Calculated properties

compound & space group & system & experimental value & functional & remark & result \\
\hline
millerite (NiS) & R3m & - & - & LAK & in its own antiferromagnetic order & net magnetic moment 0.0 μB per atom \\
LiNO3 & R-3c & - & - & revPBE & - & volume 11 Å³ per atom \\
Sr2Nb2O7 & Cmc21 & - & a = 3.933, b = 26.726, c = 5.683 Å (on the paper's own axes) & r2SCANh & - & lattice constant a 3.951 Å; lattice constant b 26.840 Å; lattice constant c 5.720 Å \\
tetragonal FeGa3 & P42/mnm & - & formation enthalpy -99.2 kJ/mol (powder, 298 K, direct synthesis calorimetry) & DFT-PBE & - & formation energy -0.2 eV per atom \\
monoclinic Nb3Se5Cl7 & P21/m & - & - & DFT-PBEsol & - & lattice constant a 7.961 Å; lattice constant b 12.532 Å; lattice constant c 8.294 Å \\
A15 Mo3Si & - & - & a = 4.89 Å (cubic) & DFT (r2SCAN) & - & lattice constant a 4.885 Å \\
trirutile ZnTa2O6 & - & - & ZnTa2O6 (Pbcn): volume 11.32 Å³/atom (diffraction) & r2SCAN+rVV10 & - & volume 11 Å³ per atom \\
yttrium aluminum garnet (Y3Al5O12) & - & - & - & BLYP & the highest polar mode's & TO phonon at Γ 741 cm⁻¹ \\
tetragonal TbB4 & P4/mbm & - & - & B3LYP & - & isotropic shear modulus 144 GPa; isotropic Young's modulus 341 GPa; isotropic Poisson's ratio 0.184; elastic constant C11 452 GPa; elastic constant C12 72.7 GPa; elastic constant C13 33.9 GPa \\
α-Li2IrO3 & - & - & band gap 0.34 eV (optical conductivity onset) & vdW-DF2 & - & calculated least direct gap 0.22 eV \\
orthorhombic BiO(IO3) & Pca21 & cell and ions relaxed in r2SCAN+rVV10 & optical gap 3.2 eV (powder, indirect, hydrothermal 24 h, 30 nm crystallites, diffuse reflectance Tauc plot) & r2SCAN+rVV10 with independent particles and HSE06's gap, where absorption reaches 1 per μm & by direct transitions alone, 0.32 eV above the indirect gap & calculated optical gap 3.86 eV \\
orthorhombic BaSm2ZnO5 & Pnma & - & - & PBE+D3 & - & formation energy -2.9 eV per atom \\
cubic NdB6 & Pm-3m & - & formation enthalpy -327 kJ/mol (at 298 K) & RPBE & - & formation energy -0.5 eV per atom \\
α-Na3PS4 & - & - & highest zone-centre phonon 570 cm⁻¹ (powder, 100 K, Raman) & rev-vdW-DF2 & without LO-TO splitting & highest zone-center phonon frequency 536 cm⁻¹ \\
demicheleite-(Cl) (BiSCl) & - & cell and ions relaxed in r2SCAN+rVV10 & band gap 1.89 eV (experimental value quoted from Springer Materials) & HSE06 with spin-orbit coupling & - & calculated band gap 1.9 eV \\
zinc-blende SiC & - & - & band gap 2.36 eV (3C, approximate) & DFT (r2SCAN) & - & calculated band gap 1.7 eV \\
cubic USi3 & Pm-3m & - & - & r2SCAN+rVV10 & - & cohesive energy 5.43 eV per atom \\
B2 TiCo & - & - & C44 68 GPa (rectangular parallelepiped resonance) & HSEsol & - & elastic constant C33 291 GPa; elastic constant C44 117 GPa; elastic constant C66 117 GPa \\
CePt & Cmcm & - & volume 23.78 Å³/atom (diffraction) & PET-OMat (a learned potential that was trained on PBE), at its own relaxed structure and not DFT's & - & volume 24 Å³ per atom \\
orthorhombic Na2SiO3 & Cmc21 & - & volume 12.58 Å³/atom (diffraction) & r2SCAN0 & - & volume 13 Å³ per atom \\
tetragonal CeCoIn5 & P4/mmm & - & - & HSE06+D3 & - & spin moment of Ce 1.05 μB; spin moment of Co 1.76 μB \\
rock-salt LiCl & - & - & refractive index 1.662 (at 589.3 nm, immersion method) & DFT (r2SCAN) & of the electrons alone, at long wavelengths & refractive index 1.68; birefringence 0.000 \\
hcp Tm & - & - & longitudinal speed of sound 3.02 km/s, transverse speed of sound 1.77 km/s, Debye temperature 200 K (compiled low-temperature limit) & rev-vdW-DF2 & - & longitudinal speed of sound 3.07 km/s; transverse speed of sound 1.82 km/s; Debye temperature 195 K \\
orthorhombic CsGdHgSe3 & Cmcm & cell and ions relaxed in r2SCAN+rVV10 & band gap 2.53 eV (orthorhombic, single crystal, (001) face) & PBE0 & - & calculated least direct gap 3.00 eV \\